First-principles data

As10Se3 [R-3m] by r²SCAN+D4 => magnetic moment 0.0 Bohr magnetons per atom
trigonal K<sub>3</sub>NdSb<sub>2</sub>O<sub>6</sub> [#147] by r2SCAN (remark: 4f moments left out) => magnetic moment 0.0 Bohr magnetons per atom
ikunolite (Bi<sub>4</sub>S<sub>3</sub>) by Boltzmann equation in r²SCAN+rVV10 (remark: without scattering by electrons; metallic, and in good metals electrons carry most of the heat; the lattice part leaves out scattering by electrons, so may be too high) => ratio of the largest to the smallest principal lattice thermal conductivity at room temperature in r2SCAN with van der Waals interactions 4, r2SCAN BTE phonon thermal conductivity κ<sub>ph</sub> in the direction of poorest heat conduction at room temperature 0.53 W/m·K, average κ<sub>L</sub> at room temperature (BTE, r2SCAN) 1.58 W/m·K
ZnInGaO4 [R3m] by r²SCANh => calculated direct gap E<sub>g</sub>^dir 2.73 eV, calculated electronic band gap E<sub>g</sub> with SOC included 2.71 eV, ρ 6.45 g/cc, E<sub>compound</sub> − E<sub>competing</sub> phases 22 meV atom⁻¹ [lab value: ZnInGaO4 (R-3m): band gap = 3.5 eV (single crystal), band gap = 3.27 eV (powder, optical gap), density = 6.1 g/cm³ (single crystal, epitaxial film, X-ray reflectivity)]
Sr5V3O12Cl [P63/m] by r2SCAN => maximum directional lattice thermal conductivity at room temperature from the Boltzmann transport equation with r2SCAN 1.15 W/m·K
Ca3YPd4 [Pm] by r2SCAN => modulus of elasticity in shear 25 GPa, tensile modulus 66 GPa
hexagonal Mo<sub>2</sub>B<sub>3</sub> [#194] by r2SCAN => V/N 10 Å³/atom
Ru2Al3 [I4/mmm] by phonons alone in r²SCAN, at 300 K => electron MFP at room temperature (r²SCAN, incl. SOC correction if any) 22.3 nm, intrinsic (phonon-limited) resistivity ρ<sub>e</sub>-ph at room temperature (r²SCAN plus SOC correction, if any) 8.39 uOhm cm
monoclinic Be<sub>2</sub>Sn<sub>2</sub>As<sub>3</sub>P [#5] by r²SCANh => formation energy per atom -0.3 eV per atom
orthorhombic In<sub>5</sub>Bi<sub>2</sub>Te [#42] by r2SCAN => ρ 7.82 g/cc, E<sub>compound</sub> − E<sub>competing</sub> phases 78 meV atom⁻¹, Fermi-level density of states 0.42 per eV per atom
Pd2InGa [P63/mmc], (11-23) surface by r2SCAN => WF 4.3 eV
LiCa2CuN2 [P42/mnm] by r²SCAN+rVV10 => formation energy per atom -0.8 eV per atom
monoclinic Tl<sub>5</sub>Hg<sub>2</sub>Te<sub>5</sub> [#12] by r2SCAN => formation energy per atom -0.3 eV per atom
scheelite-type CaMoO<sub>4</sub> by Boltzmann equation in r²SCAN => coherence fraction κ<sub>C</sub>/(κ<sub>P</sub> + κ<sub>C</sub>) at room temperature from r2SCAN BTE calculations 10.90 %, ratio of maximum to minimum directional lattice thermal conductivity at room temperature from the Boltzmann transport equation with the r2SCAN functional 1.09, r2SCAN BTE phonon thermal conductivity κ<sub>ph</sub> in the direction of poorest heat conduction at room temperature 3.29 W/m·K, mean phonon Γ/ω (r2SCAN, 300 K) 2.4 %, κ<sub>l</sub>,avg at room temperature (r²SCAN) 3.49 W/m·K [lab value: thermal conductivity = 0.04 W/(cm K), or 4 W/(m K) (scheelite, single crystal)]
3R-CuScO<sub>2</sub> by r²SCAN+U => formation energy per atom -2.7 eV per atom
tetragonal Nb<sub>4</sub>CoSi [#124] by r2SCAN => incompressibility 200 GPa
tetragonal CaHo<sub>2</sub>Zn<sub>3</sub> [#123] by r2SCAN => formation energy per atom -0.4 eV per atom
B27-TiB by r2SCAN => majority-minus-minority spin polarisation of the current 0.00 %, ω<sub>p</sub>,min over all directions 3.32 eV, ħω_p (largest principal component) 5.95 eV, bulk resistivity times mean free path, ρ<sub>0λ</sub> 10.6 10⁻¹⁶ Ω m², resistivity–mean free path product along the most favorable axis 5.9 10⁻¹⁶ Ω m², resistivity scaling figure of merit ρ<sub>0</sub> × λ (worst axis) 18.3 10⁻¹⁶ Ω m²
trirutile CoSb<sub>2</sub>O<sub>6</sub> by r2SCAN => incompressibility 201 GPa
rhombohedral Na<sub>6</sub>Au<sub>2</sub>Zn [#166] by r2SCAN => modulus of elasticity in shear 9 GPa, tensile modulus 24 GPa
CdSnGeAsP [P1] by HSEsol => V/N 25 Å³/atom
Tl2Mn2O7 [Fd-3m], (111) surface by r2SCAN => specific surface energy 1.2 J/m²
MgCdTe2 [I-42d] by r²SCAN+rVV10 => modulus of elasticity in shear 13 GPa, tensile modulus 36 GPa
CaLaMnNbO6 [Pc] by r2SCAN => magnetic moment 0.0 Bohr magnetons per atom
Sr4SeS3 [C2/m] by r2SCAN => formation energy per atom -2.4 eV per atom
chalcopyrite LiGaTe<sub>2</sub> by HSE06+D3 => formation energy per atom -0.7 eV per atom
TiVC2 [R-3m] by PBEsol => ω<sub>log</sub> 40.8 meV, London penetration depth λ<sub>L</sub> in the clean limit 50 nm, ξ<sub>0</sub> (clean limit) 169 nm, relative spread of the superconducting gap Δ<sub>k</sub> across the Fermi surface 66 %, λ<sub>ep</sub>⟨(ħω)²⟩ 1254 meV²
IrAl3 [P63/mmc], (10-11) surface by r2SCAN => WF 4.2 eV
monoclinic NaGe<sub>2</sub>VO<sub>6</sub> [#15] by Boltzmann equation in r²SCAN => coherence fraction κ<sub>C</sub>/(κ<sub>P</sub> + κ<sub>C</sub>) at room temperature from r2SCAN BTE calculations 11.00 %, r2SCAN Boltzmann-equation mean phonon linewidth relative to frequency at room temperature 2.20 %
Nd3Cu4Sn2Ge2 [Immm] by r2SCAN => V/N 20 Å³/atom
monoclinic Gd<sub>2</sub>W<sub>4</sub>O<sub>15</sub> [#14] by r²SCAN+U+rVV10 => calculated electronic band gap 4.5 eV
trigonal Li<sub>2</sub>HfN<sub>2</sub> [#164] by r2SCAN => formation energy per atom -1.4 eV per atom